First-principles data

With PBE, we obtain for Al4 Mg1 O8 Sn1 (No. 216) a ρ of 4.161 g/cm^3, a mean nearest-neighbor separation of 1.982 Å, a lattice parameter a of 8.457 Å and an avg. NN distance at the Sn site (4 neighbors) of 2.163 Å.

Experimentally, unstrained TiO2 (rutile, P42/mnm) has a band gap of 3.0 eV. Calculations on rutile (TiO₂) ((001)-plane biaxial strain: +1.2%) with GW (G₀W₀@PBE) yield a calculated band-gap energy of 3.16 eV.

Calculations on Hg5 S4 Se1 (No. 119) with RPBE yield a heat of formation of -0.29 eV per atom.

With HSEsol, we obtain for Mn2 Se1 Te1 (No. 10) a net spin moment of 0.00 μB/atom.

Measurements on unstrained Fe2P (hexagonal Fe2P type, P-62m) find a saturation moment per atom of 0.9567 μB (magnetisation). Calculations on Fe2P (Fm-3m) (on the lattice of Ir2P) with r2SCAN yield a net spin moment of 2.01 μB/atom.

Experiment gives BAs (F-43m) a volume of 13.63 Å³/atom (diffraction). Calculations on BAs (P63/mmc) with GFN1-xTB (tight binding) (remark: doubtful: it relaxed to a cell whose proportions differ from the given one's by over 8%) yield a volume per atom of 11.5 Å^3/atom.

Calculations on SnSi4C5 (P3m1) with GFN1-xTB (tight binding) yield a volume per atom of 11.7 Å^3/atom.

In the lab, AgGaS2 (I-42d) shows a = 5.755, c = 10.28 Å (chalcopyrite, 298 K) and a density of 4.702 g/cm³ (298 K). Calculations on chalcopyrite AgGaS₂ with PBE yield a lattice parameter a of 5.772 Å, a lattice constant c of 10.62 Å, a ρ of 4.538 g/cm^3 and a mean nearest-neighbor separation of 2.379 Å.

Calculations on VMoS2Se2 (P-6m2) with r²SCAN+rVV10 yield a volume per atom of 19.3 Å^3/atom.

With PBE, we obtain for Ga1 Li2 Pb1 (No. 123) a frequency of the lowest Γ-point optical mode (negative values denote imaginary frequencies) of -46.26 cm^-1.

Calculations on Hf1 Se4 Sn1 (No. 166) (P = 6 GPa) with LDA yield an electronic DOS in a window of about ±0.2 eV centered on the Fermi energy of 0.524 states/eV per atom.

Calculations on SnSiC2 (P-4m2) (+1% biaxial strain in the (100) plane) with LDA yield a calculated band-gap energy of 1.01 eV.

Calculations on Al1 As1 Ga1 Sb1 (No. 160) (P = 1 GPa) with PBEsol yield a calculated band-gap energy of 0.28 eV.

With GFN1-xTB (tight binding), we obtain for Ge7 Si5 (No. 143) a Hill-averaged shear modulus GH of 36.97 GPa, a polycrystalline Young's modulus (Hill) of 95.30 GPa, an elastic stiffness c11 of 130.8 GPa, an elastic stiffness c12 of 52.80 GPa, an elastic stiffness c13 of 40.55 GPa and an elastic stiffness c33 of 147.1 GPa.

Calculations on Pt3 S1 Se7 Ti1 (No. 156) with r²SCAN+D3(BJ)-ATM (remark: doubtful: it includes the strain energy of another functional's geometry) yield a heat of formation of -0.67 eV per atom.

With r2SCAN, we obtain for Mo2 O12 Te1 W1 (No. 75) ((100)-plane biaxial strain: -2.25%) (remark: doubtful) a harmonic mean of the directional hole effective masses of 1.763 m₀.

In experiments on unstrained K2NaGaP2 (Ibam), the volume is 25.56 Å³/atom (diffraction). Calculations on K2NaGaP2 (Ibam) (-1.5% uniaxial strain along [010]) with PBE yield a volume per atom of 25.9 Å^3/atom.

With r2SCAN, we obtain for TaNbW2As8 (Cm) (-3% biaxial strain in the (100) plane, other dimensions held) a mean nearest-neighbor separation of 2.514 Å, a min. As–1NN distance of 2.374 Å and a longest center-to-vertex distance in the As coordination polyhedron of 2.935 Å.

In the lab, unstrained GeO2 (amorphous) shows an optical gap of 5.63 eV. Calculations on ideal β-cristobalite GeO₂ (No. 227) ((110)-plane biaxial strain: -2%) with PBEsol yield a calculated band-gap energy of 2.56 eV.

Calculations on Bi1 Na1 O2 (No. 15) ([001] axis strained uniaxially by -1.5%) with HSE06@PBE yield a calculated band-gap energy of 2.03 eV.

With PET-MAD-S 1.6 (machine-learned potential), we obtain for HfSi5N8 (I-4) a frequency of the lowest Γ-point optical mode (negative values denote imaginary frequencies) of 98.08 cm^-1.

With r2SCAN, we obtain for SnSi7C8 (P3m1) (+0.8% biaxial strain in the (0001) plane) a volume per atom of 11.2 Å^3/atom.

When unstrained MgSiO3 (Pbca) is measured, the volume is 10.42 Å³/atom (diffraction). Calculations on LiNbO3-type MgSiO₃ ([0001] axis strained uniaxially by -3%) with rigid-ion Morse (force field) yield a volume per atom of 8.7 Å^3/atom.

With HSE06@PBE, we obtain for C1 Ca1 N2 (No. 166) ([112̄0] axis strained uniaxially by -2.4%) a calculated band-gap energy of 4.76 eV.